Compound  Space group  System  Method  Remark  Result  experimental value
MoTaN2  P-3m1, #164  -  RPBE  doubtful: it includes the strain energy of another functional's geometry  formation energy per atom -0.49 eV atom⁻¹  -
Ag2F  P-3m1, #164  N_F, 1/9 substitution  WC  doubtful: it includes the strain energy of another functional's geometry  substitutional energy 5.20 eV  -
InScAlGaO6  R3  -  PBE  -  m_e* 0.33 m₀  -
zinc-blende CdS  F-43m, #216  -  r²SCAN  -  cell volume per atom 25.5 Å3/atom  volume = 24.81 Å³/atom (diffraction)
IrO2  P42/mnm  (100) surface, 4.5 Å film  r2SCAN+D3(BJ)  -  D(E) averaged from about 0.2 eV below to about 0.2 eV above E_F 0.806 states/eV per atom  -
CdKSb  P4/nmm, #129  (100) face, 9.6 Å slab  r²SCAN  -  ionization energy 3.29 eV  -
akimotoite (MgSiO3)  -  (10-11) face, 7.8 Å slab  LDA  -  average nearest-neighbor distance 1.757 angstrom; film thickness measured between the outermost atomic centers 7.326 angstrom; shortest interatomic distance 1.616 angstrom  -
NiPtCo2Fe2  P4/mmm, #123  (110) face, 4.1 Å slab  PBE  -  surface energy σ 1.87 J m⁻²  -
Zr2Si  I4/mcm, #140  -  PBEsol  -  formation energy per atom -0.85 eV atom⁻¹  formation enthalpy = -210 kJ/mol (298 K)
Sn4SSe2Te  Pm  sheet, 2 layers  rev-vdW-DF2  doubtful  E_vac − E_CBM 4.14 eV  -
YAgSe2  P3m1  -  HSE06@PBE  -  computed smallest valence-to-conduction band gap at the same k-point 2.634 eV  -
ScTaMo4  F-43m  W substituting for Mo, 6.25% W  PBE  -  D(E) averaged from about 0.4 eV below to about 0.4 eV above E_F 0.570 states/eV per atom  -
BN  Fmm2  sheet, 5 layers  rev-vdW-DF2  -  average nearest-neighbor distance 1.449 angstrom; vertical height h between the lowest and highest atoms 13.07 angstrom; average layer-to-layer distance 3.266 angstrom  -
In2PO5  P-1  -  PBEsol  -  formation energy per atom -1.96 eV atom⁻¹  -
orthorhombic MoGe2  -  (001) face, 4.3 Å slab  LDA  -  D(E) averaged from about 0.2 eV below to about 0.2 eV above E_F 0.811 states/eV per atom  -
Mn2CdS4  Fd-3m, #227  -  PW91  not the ground state; doubtful: it includes the strain energy of another functional's geometry  formation energy per atom -0.65 eV atom⁻¹  -
GeSiO4  C2221, #20  (110) face, 15.2 Å slab  PBE+D3  -  ionization energy 8.18 eV  -
PbSnSTe  R3m  neutral Te vacancy, 28-atom cell, from the pure elements  r2SCAN+rVV10  -  ΔE_f 2.14 eV  -
TiTaAlC  P-3m1  (11-20) surface, 7.7 Å film  SevenNet-l3i5 (machine-learned potential)  -  surface energy σ 2.26 J m⁻²  -
SnZrBa2O6  P4/mmm, #123  -  PBEsol  -  elastic constant C44 89.08 GPa; ν_VRH 0.248; speed of sound (longitudinal, polycrystalline) 6.529 km s⁻¹; transverse sound velocity v_t of the polycrystalline aggregate 3.779 km s⁻¹; Debye temperature from elastic constants 514.3 K  -
YTaC2  R-3m  (11-20) surface, 4.9 Å film  r²SCAN  -  computed energy gap 0.00 eV  -
In2TeSe  P4/mmm, #123  -  PBE  -  cell parameter a 4.315 angstrom; c-axis length 6.156 angstrom  -
GeC3Si6  Cm, #8  -  AM05  -  D(E) averaged from about 0.4 eV below to about 0.4 eV above E_F 0.127 states/eV per atom  -
Zn2CdMgO4  Amm2, #38  -  r²SCAN  -  cell volume per atom 13.4 Å3/atom  -